Ba3SrNb2O9 (P63/mmc): calculated and measured properties

Lattice constant c. Calculations give 15.86 Å with DFT-PBEsol, 16.01 Å with DFT-PBE and 15.9 Å with DFT (r2SCAN). In the lab it is 15.38 Å (diffraction).

Lattice constant a. Calculations give 6.021 Å with DFT (r2SCAN), 5.988 Å with DFT-PBEsol and 6.068 Å with DFT-PBE. Measurements give 6.064 Å (diffraction).

Volume. Calculations give 17.3 Å³/atom with SevenNet-l3i5 (machine-learned potential), 17.28 Å³/atom with CHGNet 0.3.0 (machine-learned potential), 16.61 Å³/atom with DFT (r2SCAN), 16.39 Å³/atom with r2SCAN+rVV10, 17.02 Å³/atom with DFT-PBE, 17.28 Å³/atom with PET-OMat-S (machine-learned potential), 16.88 Å³/atom with PET-OMat-S+D3(BJ) (machine-learned potential) and 16.32 Å³/atom with DFT-PBEsol. Measurements give 16.33 Å³/atom (diffraction).